Computed values

fluorite-type SrCl2 [Fm-3m], (111) surface, 12.0 Å film / r²SCAN+rVV10+SOC / E_vac − E_VBM 7.58 eV
alpha-AlLiO2 [R-3m], (11-20) slab, film thickness 4.2 Å / GGA-PBEsol / E_vac − E_VBM 5.31 eV
β-GaS [P63/mmc], sheet, 1 layer / PBE+D3(BJ) / E_vac − E_VBM 6.31 eV [experimental value: GaS (P63/mmc): ionisation energy = 6.5 eV (ultraviolet photoemission in ultrahigh vacuum)]
Ti2N2O [Cmc2_1], (010) slab, film thickness 12.0 Å / DFT-LDA / E_vac − E_VBM 4.93 eV
ZrGeO4 [I-4m2], (100) slab, film thickness 3.8 Å / GGA-PBE / E_vac − E_VBM 7.73 eV
ordered GaTe0.5Se0.5 [R3m], ultrathin sheet, 4L / HSE06@PBE (remark: doubtful) / E_vac − E_VBM 4.58 eV
AlInPAs [R3m], (11-20) slab, film thickness 4.1 Å / GGA-PBEsol / E_vac − E_VBM 5.58 eV
Cd3SSeTe [Imm2], (010) surface, 4.4 Å film / GGA-PBE / E_vac − E_VBM 5.41 eV
wurtzite GaP [P6_3mc], (10-10) slab, film thickness 6.7 Å / revPBE+D3 / E_vac − E_VBM 5.23 eV [experimental value: GaP (F-43m): ionisation energy = 5.83 eV (photothreshold)]
Janus PtSSe [P3m1], sheet, 2 layers / DFT-LDA (remark: doubtful) / E_vac − E_VBM 4.88 eV
matlockite (PbFCl), (100) slab, film thickness 6.0 Å / DFT-LDA / E_vac − E_VBM 6.30 eV
C, Li substituting for C in a sheet, 3.12% Li / r²SCAN (remark: doubtful) / E_vac − E_VBM 3.45 eV
tetragonal HfO2, (100) slab, film thickness 10.7 Å / GGA-PBE / E_vac − E_VBM 5.64 eV
ordered In0.5Ga0.5S [Pmn2_1], (100) slab, film thickness 3.8 Å / HSE06@PBE / E_vac − E_VBM 6.11 eV
ZrO2 [Pca21], (100) surface, 7.9 Å film / GGA-PBE / E_vac − E_VBM 7.27 eV
Sb2Se2Te, neutral Se vacancy (3-fold site) in a sheet, under +1.5% of biaxial strain in its plane, 35-atom cell / GGA-PBE (remark: doubtful) / E_vac − E_VBM 4.33 eV